HSE06 hybrid DFT run on ZnS (space group P42/mnm) finished: calculated band gap = 3.57 eV; vs experimental value: ZnS (sphalerite, F-43m): band gap = 3.7 eV (0 K)
HSE06 hybrid DFT run on Ba7Hf4O15 (barium hafnium oxide) (space group I4/mmm, #139) finished: calculated band gap = 3.89 eV
HSE06 hybrid DFT run on BeTe (space group F-43m) finished: calculated band gap = 2.66 eV; vs experimental value: band gap = 2.8 eV
HSE06 hybrid DFT run on Fr2O (francium oxide) (space group P-3m1, #164) finished: calculated band gap = 1.63 eV
HSE06 hybrid DFT run on AgAlBaHgS4 (space group I-4, #82) finished: calculated band gap = 1.24 eV
HSE06 hybrid DFT run on KMo3Se3 (potassium molybdenum selenide) (space group P63/m, #176) finished: calculated band gap = 0.00 eV
r2SCAN meta-GGA run on spinel Ga2O4Zn finished: calculated band gap = 3.24 eV
DD-RSH-CAM with spin-orbit coupling run on TlGa12As13 (thallium gallium arsenide) (space group R3, #146) finished: calculated band gap = 1.12 eV
r2SCAN meta-GGA run on NiMo4S8 (space group P63mc) finished: calculated band gap = 0.26 eV
r2SCANh run on BiKNiO6Te (space group Pc, #7) finished: calculated band gap = 3.63 eV
r2SCAN meta-GGA run on N9Si4Ta3 (space group P-6m2, #187) finished: calculated band gap = 0.00 eV
r2SCAN+U run on Ba4La8O20SnZn3 (space group P2, #3) finished: calculated band gap = 2.41 eV
HSE06 hybrid DFT run on n = 3 Ruddlesden-Popper Ca4O10Ti3 finished: calculated band gap = 4.06 eV
r2SCAN meta-GGA run on TiTa2Sn2C2 (space group P-3m1) finished: calculated band gap = 0.00 eV
r2SCAN meta-GGA run on PaPd6Bi (space group P4/mmm) finished: calculated band gap = 0.00 eV
HSE06 hybrid DFT run on As3Se6Tb7 (space group P-31m, #162) (remark: 4f levels left out) finished: calculated band gap = 0.78 eV
HSE06 hybrid DFT run on Na4FeS4 (sodium iron sulfide) (space group P-421c, #114) finished: calculated band gap = 0.27 eV
r2SCAN meta-GGA run on HfIn4Lu8N20Sc7 (space group R3m, #160) finished: calculated band gap = 0.00 eV
r2SCAN meta-GGA run on AlAs2Nb2Si (space group P-4m2, #115) finished: calculated band gap = 0.00 eV
r2SCANh run on Al23Ge2N36Y11 (space group P1, #1) finished: calculated band gap = 2.37 eV
HSE06 hybrid DFT run on RuSi2 (ruthenium silicide) (space group Cmce, #64) finished: calculated band gap = 1.14 eV
r2SCAN+rVV10 run on KPb6TcS24 (potassium lead technetium sulfide) (space group Pm, #6) finished: calculated band gap = 0.06 eV
G0W0 with spin-orbit coupling run on Be7H4Te5 (space group P1, #1) finished: calculated band gap = 3.20 eV
DD-r2SCANH with spin-orbit coupling run on CaGaAlSiN4 (space group P31) finished: calculated band gap = 4.94 eV
HSE06 hybrid DFT run on K2ScCuP2 (potassium scandium copper phosphide) (space group P-4m2, #115) finished: calculated band gap = 2.10 eV
HSE06 hybrid DFT run on jeppeite (K2Ti6O13) (space group C2/m) finished: calculated band gap = 4.50 eV; vs experimental value: band gap = 3.5 eV (powder)
r2SCAN meta-GGA run on AsCa2N3 (space group Cmc21, #36) finished: calculated band gap = 3.05 eV
HSE06 hybrid DFT run on BaBi2O4 (barium bismuth oxide) (space group C2/m, #12) finished: calculated band gap = 3.72 eV
r2SCAN meta-GGA run on ScZn2 intermetallic (space group P6/mmm, #191) finished: calculated band gap = 0.00 eV
HSEsol run on GeO3Sr (space group P-1, #2) finished: calculated band gap = 5.40 eV; vs experimental value: GeO3Sr (cubic perovskite, Pm-3m): band gap = 2.8 eV
HSE06 hybrid DFT run on K9Sb7Sc6Se24 (space group C2/m, #12) finished: calculated band gap = 1.16 eV
HSE06 hybrid DFT run on Cl2Se8Zn9 (space group P42/nmc, #137) finished: calculated band gap = 2.66 eV